Calculations on CaAuBi (F-43m) with DFT (LDA) yield a cell volume per atom of 25.8 Å³/atom. Measurements on it find a volume of 26.80 Å³/atom (diffraction).